formula	symmetry	system	theory	remark	result	experiment
Gd2CoAl4Ge2	I4/mmm, #139	-	r²SCAN	-	rigidity modulus 72 GPa; Young modulus 172 GPa	-
CuGa5Se8	P-42m, #111	-	DD-RSH-CAM with spin-orbit coupling	-	calculated E_g^dir − E_g (DD-RSH-CAM) 0.03 eV	-
strontium digallide (SrGa2)	P6/mmm, #191	face: (0 0 1), rich: Ga	r²SCAN	-	(001) surface energy γ for the lowest-energy termination at the gallium-rich limit 0.77 J m⁻²; (001) work function (most stable termination, Ga-rich limit) 3.75 eV	-
orthorhombic bismuth chromite	-	-	r2SCAN+U	-	bulk modulus 191 GPa	-
Ba2NbO4	I4/mmm	-	r2SCAN+rVV10	-	formation energy per atom -3.09 eV per atom	-
Ba3ReN3	P63/m, #176	-	r²SCAN	-	mass density 6.37 g/cm^3; cohesive energy (E_coh) 4.81 eV per atom; N(E_F) 0.587 per eV per atom	-
beta-dizirconium oxide phosphate	-	-	an optimally tuned hybrid with spin-orbit coupling	-	calculated E_gap 7.14 eV	-
beta-plumbous oxide	-	-	optB86b-vdW	-	mass density 9.49 g/cm^3; signed distance to the hull of all other phases (positive above) -190 meV atom⁻¹	density = 9.641 g/cm³ (massicot, 300 K, X-ray cell volume)
Sm2C2Te	C2/c, #15	-	r²SCAN	-	volume 21.5 Å3/atom	-
Zn3Mo2O9 (101) surface	P21/m, #11	-	band alignment (HSE06, as a correction to r2SCAN)	about 1.2 eV less on a face of like energy	HSE06 CBO vs. GaN -0.07 eV; minimum carrier injection barrier from GaN at the lowest-energy surface in HSE06 -0.07 eV	-
Sr2Zn3O5	Immm	-	r²SCAN	-	formation energy per atom -2.10 eV per atom	-
Ba24CoV7O40	Imm2, #44	-	r2SCAN+U	the magnetic order is undecided	site magnetic moment (max.) 2.39 Bohr magnetons; magnetization 0.07 T; energy advantage of parallel spin alignment over the best alternative arrangement 0.0 meV per magnetic atom	-
Sc2Rh3Au3	P4mm, #99	-	r2SCAN+rVV10	-	formation energy per atom -0.70 eV per atom	-
ZrTa63N64	Fm-3m, #225	NSP calculation	r²SCAN	-	volume 10.7 Å3/atom	-
BaMg8Al4	I4/mmm	-	r²SCAN	-	magnetization M 0.00 μB/atom	-
Mn16Rh15GaSi16	Cm, #8	-	GGA-PBEsol	-	mass density 7.74 g/cm^3; signed distance to the hull of all other phases (positive above) 108 meV atom⁻¹; N(E_F) 0.58 per eV per atom	-
FeCoAl	P3m1, #156	-	r²SCAN	-	magnetization M 1.10 μB/atom	-
Cs24LaPr7Sb16O48	P-3m1, #164	-	r²SCAN	-	formation energy per atom -2.10 eV per atom	-
Ba16HfSn7O32	C2/m	-	r2SCANh	-	calculated E_gap 4.52 eV	-
Ruddlesden-Popper Sr2ZrO4	-	-	r²SCAN	-	bulk modulus 129 GPa	-
forsterite (Mg2SiO4)	Pnma	-	GGA-PBEsol	-	volume 10.4 Å3/atom	volume = 10.37 Å³/atom (diffraction)
Ca5VO6	C2/m, #12	-	r2SCAN+U	-	formation energy per atom -3.08 eV per atom	-
alpha-zinc orthosilicate	-	-	HSE	-	formation energy per atom -2.18 eV per atom	formation enthalpy = -1644 kJ/mol (willemite, 298 K)
LaSbO4	P21/c	(12-1) surface	r2SCAN+rVV10	-	specific surface energy 0.86 J m⁻²	-